Compound; Symmetry; Case; measured; Theory; Remark; Volume [Å³ per atom]
CdZnSn2O6; R3; -; -; r2SCAN+rVV10; -; 12
Na2 O4 Pd3; Immm; uniaxial strain ε = -2% along [001]; -; optPBE-vdW; -; 12
Ge1 Si1 Sn1; C2/m; (100) biaxial strain, ε = -2.4%; -; r2SCAN meta-GGA; -; 25
Cd1 Hf1; P4/nmm; -; -; GGA-PBEsol; -; 21
Hf2RuRh; Fm-3m; -; -; SCAN; -; 17
Ba1 Bi1 In1; P3m1; -; -; GGA-PBEsol; -; 36
Ag1 Pb1 Rh1 S4; Imma; -; -; GGA-PBEsol; -; 21
Ga2AlB3N2As4; Cm; -; -; PET-MAD-S 1.6 (machine-learned potential); -; 14
Cd3 S1 Te2; Imm2; (001) biaxial strain, ε = -1%; -; GGA-PBEsol; -; 31
Ba2 Br5 Cl1 Sr1; Cm; -; -; r2SCAN+rVV10; -; 35
lanthanum diselenide; P2₁/c; -; -; PBEsol+D3(BJ); -; 24
Au2 Nb3; I4/mmm; uniaxial strain ε = +3% along [100]; unstrained Au2 Nb3 (I4/mmm): volume = 17.34 Å³/atom (diffraction); r2SCAN+D3(BJ); -; 18
C1 Ge3 Sn6; R3m; at a pressure of 1.5 GPa; -; GGA-PBEsol; -; 26
Bi1 Cu1 O2; C2/m; -; -; GGA-PBEsol; -; 17
As4 Hg2 Si1 Sn1; I-4; -; -; r2SCAN meta-GGA; -; 26
Al2 Ga1 P1 Sb2; P3m1; (0001) biaxial strain, ε = +3.6%; -; PET-OMAD-S (machine-learned potential); -; 27
PbSe; R-3m; -; PbSe (Fm-3m): volume = 28.45 Å³/atom (120 K, diffraction); r2SCAN+rVV10; -; 32
WN2; P-6m2; -1.2% biaxial strain in the (10-10) plane; unstrained WN2 (R-3m): volume = 13.18 Å³/atom (diffraction); GGA-PBEsol; -; 9
Br2 Cl1 I3 Rb2 Zr1; Cm; -; -; r2SCAN meta-GGA; -; 39
Ba1 Nb1 O7 Sr1 Ta1; P1; -; -; GGA-PBEsol; doubtful: it relaxed to a cell whose proportions differ from the given one's by over 8%; 19
La2 Mg1 Y1; Pmmm; -; -; AM05; -; 32
alpha-quartz SiO2; P3221; at 3 GPa; SiO2 (P3221) at ambient pressure: volume = 12.55 Å³/atom (diffraction); BKS (force field); -; 12
Hf3 Pd2 Si4 Ta1; Cm; -; -; r2SCAN meta-GGA; -; 16
Ga1 K1 S3 Se1 Sn1; P1; -; -; HSE06 hybrid DFT; -; 30
Hf1 S2 Se2 Sn1; P-3m1; (0001) biaxial strain, ε = -1.5%; -; PET-MAD-S 1.6+D3(BJ) (machine-learned potential); -; 23
Cu1 Ni3; Fmmm; -; -; HSE06 hybrid DFT; doubtful; 11
As2 Ba1 Ca1; P-6m2; uniaxial strain ε = +1% along [1-100]; -; HSE06 hybrid DFT; -; 32
Pd3Au; I4/mmm; -0.75% biaxial strain in the (100) plane; -; PET-OMat-S (machine-learned potential); -; 16
Al2 As3 In2 P1; P3m1; -; -; r2SCAN meta-GGA; -; 25
Br2 Li5 N1; Immm; -; -; HSE06 hybrid DFT; -; 17
Ga2 Ge1 Te1; I-42d; (001) biaxial strain, ε = +2%; -; HSE06 hybrid DFT; -; 27
Ru2CoAl4; R-3m; +1% uniaxial strain along [11-20]; -; r2SCAN meta-GGA; -; 14